Computed values

DFT (PBE) gives Sc2AlN3 in No. 164 a formation enthalpy of -1.6 eV/atom. DFT (PBE) predicts that a neutral Ru-on-La antisite in C15 LaRu2 in Fd-3m (24-atom cell, Ru-rich) (remark: doubtful: it includes the strain energy of another functional's geometry) has a formation energy of 1.8 eV. DFT-LDA predicts that Ge substituting for P (Ge_P) (site 2 of 2) in Al2AsP in No. 156 (on 1 of 8 sublattice sites) has a unit-cell edge length a of 3.912 Å, a lattice constant c of 12.96 Å, an avg. dopant–NN distance (4 neighbors) of 2.438 Å and a ΔV_atom/V_atom of 0.899 %. DFT (PBEsol) gives a (10-10) slab of HfTa2C3 in No. 164 (film thickness 8.3 Å) a work function Φ of 4.5 eV. PET-OMAD-S (machine-learned potential) predicts that a (010) slab of Pb5SSe2Te2 in No. 160 (film thickness 4.4 Å) has a surface formation energy of 0.3 J/m2. DFT (PBEsol) gives a (010) slab of m-LaNbO4 (film thickness 17.1 Å) a surface formation energy of 1.0 J/m2. HSE06+D3(BJ) predicts that a (11-20) slab of Cd2SSe in No. 156 (film thickness 8.6 Å) has an IP of 6.6 eV. In the lab, bulk Rh (phase not stated) shows a band gap of 0 eV (a metal, no gap). optB88-vdW predicts that a (10-11) slab of hexagonal close-packed Rh (film thickness 8.2 Å) has a calculated E_gap of 0.0 eV. DFT (PBEsol) predicts that a (110) slab of MgLiBi in No. 216 (film thickness 11.4 Å) (remark: doubtful) has a near-Fermi-level density of states (DOS, window half-width ≈ 0.2 eV) of 0.119 states/eV per atom. PBE+D3(BJ) gives Si substituting for Ga (Si_Ga) in InGaS2 in No. 186 (12.5% Si doping, +1.5% biaxial strain in the (0001) plane) (remark: doubtful) a total magnetic moment per cell of 0.000 Bohr magnetons and a maximum atom-resolved spin moment of 0.000 Bohr magnetons. r²SCAN+D3(BJ) gives the (110) surface of Cs2BrI in P4/mmm (15.5 Å film) (remark: doubtful: it includes the strain energy of another functional's geometry) a surface formation energy of 0.2 J/m2. DFT (PBEsol) gives the (100) surface of monoclinic InGaO3 in C2/m (19.0 Å film) a ⟨d_NN⟩ of 1.905 Å, a film thickness measured between the outermost atomic centers of 16.99 Å and a minimum atomic pair distance r_min of 1.821 Å. MEAM (force field) gives a (11-20) slab of L11 PtCo (film thickness 4.1 Å) a surface formation energy of 2.2 J/m2. DFT (PBEsol) gives a (10-10) slab of HfTi2N3 in No. 164 (film thickness 10.7 Å) (remark: doubtful: it includes the strain energy of another functional's geometry) a surface formation energy of 2.8 J/m2. In experiments on AlSb (F-43m), the volume is 28.86 Å³/atom (diffraction). PBEsol+D3 predicts that AlSb in F-43m has an average volume per atom of 29 Å3/atom. DFT (PBEsol) predicts that TaNbN in No. 129 has an elastic stiffness coefficient c33 of 427.7 GPa and an elastic stiffness coefficient c44 of 94.26 GPa.